Within derived from a calculation of effective masses (r²SCAN on HSE06+D3's structure, without spin-orbit coupling), SiAsH (Cmc2₁) is found to have an average in-plane hole effective mass (r2SCAN) of 1.13 mₑ.

Within r²SCAN, CrB-type VB is found to have a ΔHf of -0.92 eV/atom. When VB (Cmcm) is measured, the formation enthalpy is -138.49 kJ/mol, or -0.71768 eV/atom (298 K).

NaRuAs (P4/nmm) was studied in r²SCAN, where its cell volume per atom equals 19.0 Å^3/atom.

Dy2MgO2Cl4 (P-3m1) was studied in rev-vdW-DF2, where its cell volume per atom equals 20.5 Å^3/atom.

Al₂Be₂Cu₂Co₃ (I4/mmm) was studied in r²SCAN (remark: the magnetic order is undecided), where its maximum local moment m_max equals 0.35 μ_B, its saturation magnetization equals 0.00 T, its magnitude of the spin polarisation of the Fermi-level density of states equals 0.0 % and its energy advantage of parallel spin alignment over the best alternative arrangement equals -2 meV per magnetic atom.

Within r²SCAN, NbO₅As (P4/n) (remark: without LO-TO splitting) is found to have a highest optical phonon frequency at Γ of 980 1/cm.

Zn₂Sc (P6₃/mmc) was studied in r²SCAN, where its mass per unit volume equals 5.89 g/cm³, its E_hull (compound itself excluded from the hull) equals 18 meV per atom, its cohesive energy Ec equals 2.71 eV/atom and its electronic DOS g(EF) equals 0.75 per eV per atom.

Within PBEsol, quasi-harmonic to first order, TlPb2Bi (P4/mmm) is found to have an average linear thermal expansion coefficient at 300 K (PBEsol) of 27.1 ppm/K, a GGA-PBEsol mean Grüneisen coefficient at 300 K of 2.67 and a thermal pressure coefficient αK_T at 300 K (PBEsol) of 3.71 MPa/K.

Within r²SCAN, OsBa₂H₆ (Fm-3m) is found to have a mass per unit volume of 5.98 g/cm³ and a cohesive energy Ec of 3.56 eV/atom.

Sn₄Hg₆Na₃F₂₃ (P1) (gap: G0W0, wavelength: 589, thickness: 500) was studied in r²SCAN with independent particles and G0W0's gap, at long wavelengths, where its n(0) (IPA) equals 1.70 and its IPA birefringence Δn(0) in the static limit equals 0.336.

Within r²SCAN+D4, ordered TeIBr (I-4) is found to have a theoretical band gap of 1.82 eV.

BaTeO3 (P21/m) was studied in HSE, where its theoretical band gap equals 3.89 eV. In experiments on BaTeO3 (P21/m), the band gap is 3.7 eV (powder, diffuse reflectance).

CsBi3O4I2 (Amm2) was studied in HSE, where its theoretical minimum direct energy gap equals 3.00 eV and its mass per unit volume equals 6.93 g/cm³.

Within r²SCAN, TcZrHf (I4mm) is found to have a ΔHf of -0.32 eV/atom.

Nb₃Bi₂S₆ (P-62m) was studied in GGA-PBEsol, where its cell volume per atom equals 22.1 Å^3/atom.

Within GGA-PBEsol, AlB2-type TaB2 (P6/mmm) is found to have a maximum-to-minimum directional resistivity ratio of 1.02, a minimum eigenvalue of the electron-phonon resistivity tensor ρe-ph at 300 K of 9.45 uOhm cm and a 300 K nanowire resistivity for a square cross section 8 nm on a side of 16.3 uOhm cm.

Pt₂BaRa₂ (R-3m) was studied in r²SCAN, where its ΔHf equals -0.69 eV/atom.

Cd₆Au₇Ta₂ (I4/mmm) (treated as non-magnetic) was studied in r²SCAN+rVV10, where its mass per unit volume equals 14.58 g/cm³, its cohesive energy Ec equals 3.57 eV/atom and its electronic DOS g(EF) equals 0.426 per eV per atom.

Within HSE, PbBa₂ (Pnma) is found to have a cell volume per atom of 45.5 Å^3/atom.

Within HSE, Ca₂P₂Se₆ (P2₁/c) is found to have a theoretical band gap of 3.14 eV.

Within the Wannier-Mott model (on r²SCAN's masses and permittivity), HgI (R3m) is found to have an exciton radius in the hydrogenic Wannier-Mott model of 32.0 angstrom and an exciton binding energy Eb (Wannier–Mott model) of 0.035 eV.

HgZn3Se4 (Pmm2) was studied in HSE, where its theoretical minimum direct energy gap equals 1.45 eV, its mass per unit volume equals 6.01 g/cm³ and its E_hull (compound itself excluded from the hull) equals 11 meV per atom.

Within r²SCAN, Al₂Pt₂Ba (I4/mmm) is found to have a spectral width of the hyperbolic region of 0.00 eV, a CIELAB chroma of 13, a lightness L* of 87, an a* of -3, a b* color value (+ yellow, − blue) of 12 and a smallest principal value of ħω_p of 3.25 eV.

Within GGA-PBEsol, SnAu₂Na₂ (R-3m) is found to have a magnetization M of 0.00 Bohr magnetons per atom.